{"compound": "Mg3SeTe2", "space_group": "Cc", "system": "Ca substituting for Mg (site 1 of 3), 1 in 18", "method": "r²SCAN", "calculated largest energy gap near the Fermi level [eV]": 2.979, "calculated occupied-unoccupied gap [eV]": 2.979}
{"compound": "Th2Ge", "space_group": "I4/mcm", "system": "(101) surface, 6.9 Å film", "method": "HSE06", "workfunction [eV]": 2.93}
{"compound": "TaAu2Cu", "space_group": "P4mm", "system": "(110) surface, 10.1 Å film", "method": "HSE06", "calculated band-gap energy [eV]": 0.00}
{"compound": "(110) MnP-type platinum monogermanide surface", "system": "6.2 Å film", "method": "WC", "workfunction [eV]": 4.71}
{"compound": "(100) monoclinic Au2Cu8Ge surface", "space_group": "C2/m", "system": "12.6 Å film", "method": "MS-B86bl", "calculated band-gap energy [eV]": 0.00}
{"compound": "tetragonal CaRu2Zn2B", "space_group": "P4/mmm", "method": "LDA", "electronic density of states near the Fermi level (within about 0.4 eV) [states/eV per atom]": 0.630}
{"compound": "WMoGeSi3", "space_group": "P4mm", "system": "In substituting for Si (next to 1 Ge, 4 Mo, 4 Si and 1 W), under +0.75% of biaxial strain in the (001) plane, 8.33% In", "method": "WC", "electronic density of states near the Fermi level (within about 0.4 eV) [states/eV per atom]": 0.230}
{"compound": "Ba3Mg4Zn2Sb6", "space_group": "P31m", "method": "r²SCAN", "E_form [eV/atom]": -0.84}
{"compound": "Ca5As4P4", "space_group": "C2/m", "method": "r2SCAN50", "calculated largest energy gap near the Fermi level [eV]": 3.943, "calculated occupied-unoccupied gap [eV]": 3.943}
{"compound": "orthorhombic Pd3Cu4", "space_group": "Fmmm", "method": "SevenNet-0 (machine-learned potential)", "volume per atom [Å^3/atom]": 13.5}
{"compound": "A15 Mo3Ge", "space_group": "Pm-3n", "system": "Mg_Ge center, 1 in 8", "method": "MS-PBEl", "electronic density of states near the Fermi level (within about 0.4 eV) [states/eV per atom]": 0.491}
{"compound": "rhombohedral CsHSe", "space_group": "R3m", "method": "PET-OMat-S (machine-learned potential)", "E_form [eV/atom]": -0.74, "observed": "CsHSe (Pm-3m): formation enthalpy = -36.7 kcal/mol (298 K)"}
{"compound": "(10-10) hexagonal CoIn6Bi2 surface", "space_group": "P-62m", "system": "13.8 Å film", "method": "PBEsol", "E_surf [J/m²]": 0.42}
{"compound": "orthorhombic Al5Ge", "space_group": "Cmmm", "system": "neutral Vac_Ge center, 36-atom cell", "method": "r²SCAN", "electronic density of states near the Fermi level (within about 0.4 eV) [states/eV per atom]": 0.393}
{"compound": "trigonal MgZnSe2", "space_group": "P3m1", "system": "neutral Vac_Zn center (site 2 of 3), 36-atom cell", "method": "r²SCAN", "mean outward NN displacement Δr around the defect [Å]": -0.002, "maximum atomic displacement in the host lattice [Å]": 0.058}
{"compound": "rhombohedral ScPt2Zn2Ga2", "space_group": "R-3m", "system": "neutral Ga_Pt center, 28-atom cell", "method": "r²SCAN", "electronic density of states near the Fermi level (within about 0.4 eV) [states/eV per atom]": 0.365}
{"compound": "(010) monoclinic CaYCuTe3 surface", "space_group": "P2_1/m", "system": "4.2 Å film", "method": "PBEsol", "ionization potential [eV]": 5.10}
{"compound": "tetragonal indium mononitride", "space_group": "P4_2/mnm", "method": "PET-MAD-S 1.6 (machine-learned potential)", "elastic stiffness coefficient c44 [GPa]": 46.02, "Voigt-Reuss-Hill Poisson ratio ν_VRH": 0.342, "calculated Vickers hardness (empirical relation) [GPa]": 6.933, "longitudinal sound speed in the polycrystalline material [km/s]": 5.387, "polycrystalline shear wave velocity [km/s]": 2.638, "Debye temperature from elastic constants [K]": 348.5, "observed": "InN (P63mc): nanoindentation hardness = 8.8 GPa (295 K, nanoindentation on the basal faces); InN (wurtzite, P63mc): Debye temperature = 660 K (calorimetric, calorimetry)"}
{"compound": "MgZr2Sn", "space_group": "I4/mmm", "system": "(100) surface, 8.6 Å film", "method": "r²SCAN", "E_surf [J/m²]": 1.37}
{"compound": "(100) tetragonal Hf2AgZn2 surface", "space_group": "P4/mbm", "system": "10.0 Å film", "method": "optB88-vdW", "workfunction [eV]": 3.92}
{"compound": "monoclinic V5Ru2", "space_group": "C2/m", "method": "r²SCAN", "separation of the closest pair of atoms [Å]": 2.558}
{"compound": "(110) cubic MgHfZn2 surface", "space_group": "Fm-3m", "system": "9.1 Å film", "method": "r²SCAN", "E_surf [J/m²]": 1.39}
{"compound": "(10-10) hexagonal AuZn5 surface", "space_group": "P-62m", "system": "16.5 Å film", "method": "HSE06", "remark": "doubtful: it includes the strain energy of another functional's geometry", "E_surf [J/m²]": 0.99}
{"compound": "(110) cubic AgInSn surface", "space_group": "F-43m", "system": "11.7 Å film", "method": "WC", "calculated band-gap energy [eV]": 0.00}